## 6H-ZnS
HSE06@PBE results
calculated band gap: 3.20 eV
experiment: band gap 3.84 eV (6H)

## (112̄0) rhombohedral Cs₂O surface [R3̄m], thickness t = 10.7 Å
PBE0@PBE results
calculated band gap: 2.51 eV
experiment: bulk Cs2O (R-3m): band gap 2.0 eV (approximate)

## LaSe, (001)-cut slab, ≈9 Å thick, La → Lu substitution at the outermost La sites
LDA+SOC results
calculated band gap: 0.00 eV

## CdTe
DFT (r2SCAN) results
calculated band gap: 1.25 eV
experiment: band gap 1.45 eV (bulk)

## cubic Ba₂SnTiO₆ [Fm3̄m]
mBJ results
calculated band gap: 3.13 eV

## LiC [Immm]
HSE06@PBE results
calculated band gap: 4.68 eV

## monoclinic ordered W₀.₅Mo₀.₅O₃ [Pm], isolated sheet, 2 ML
DFT (LDA) results
calculated band gap: 0.60 eV

## tetragonal ordered Hf₀.₅Zr₀.₅GeO₄ [I4̄]
PBE0@PBE results
calculated band gap: 6.65 eV

## Pb2SeTe [R-3m]
DFT (LDA) results
calculated band gap: 0.51 eV
experiment: PbSe0.5Te0.5 (alloy, Fm-3m): band gap 0.3 eV (300 K, optical gap)

## Ge5Si [Imm2], (010) surface, 18.2 Å film, hydrogen-capped
GLLB-SC results
calculated band gap: 0.84 eV

## rhombohedral CdZrO₃ [R32]
GW (G₀W₀@PBE) results
calculated band gap: 3.69 eV

## monoclinic HfCl₄ [P2/c]
HSEsol results
calculated band gap: 5.16 eV